Simulation summary

QSGW gives β-tin(II) selenide in #63 a minimum direct band gap (QSGW) of 0.98 eV. Experiment gives SnSe (orthorhombic layered Pmcn, Pnma) a smallest direct gap of 1.05 eV (300 K, polarised white-light reflection/transmission).